Computed values

formula & symmetry & system & experimental value & theory & remark & result \\
\hline
ReMo$_3$S$_8$ & P-6m2, #187 & - & - & PBE & - & calculated band gap 0.0 eV \\
Sc$_2$O$_3$ & R3m, #160 & +2.4% uniaxial strain along [11-20], other dimensions held & - & PBE & - & hole mass (harmonic mean over directions) 0.962 m_e; energy relative to the unstrained cell 5.028 meV/atom; uniaxial stress, positive in tension 5.574 GPa \\
ZnS & P3m1 & +4.5% shear strain between [1-100] and [11-20] & - & PET-MAD-S 1.6+D3(BJ) (machine-learned potential) & - & energy relative to the unstrained cell 4.064 meV/atom; shear stress 1.552 GPa \\
PbSiGe$_6$ & Amm2, #38 & +0.8% uniaxial strain along [010] & - & PBEsol+D3 & doubtful: the k-mesh, or the interpolation on it, may be too coarse & density of states within about 0.2 eV of the Fermi level 0.071 states/eV per atom \\
PdSn & Pnma, #62 & -0.5% biaxial strain in the (010) plane & unstrained PdSn (Pnma): volume = 18.74 Å³/atom (diffraction) & PBEsol & - & volume 19 Å³/atom \\
W$_2$AuAl$_5$ & P4/mmm, #123 & +1% biaxial strain in the (001) plane & - & PET-MAD-S 1.6 (machine-learned potential) & - & energy relative to the unstrained cell 3.925 meV/atom; mean in-plane stress, positive in tension 3.901 GPa \\
ordered Sr$_{0.75}$Ca$_{0.25}$Se & Cmmm, #65 & -1.6% biaxial strain in the (001) plane & - & PBE & - & lattice constant a 8.656 Å; lattice constant b 12.24 Å; lattice constant c 4.445 Å; density 4.364 g/cm³; mean distance to the nearest neighbour 3.044 Å; shortest distance from Se to its first shell of neighbours 3.001 Å \\
Ge2InSbTe5 & Cm & - & - & r²SCAN & - & mean distance from the In site to its 6 nearest neighbours 3.057 Å \\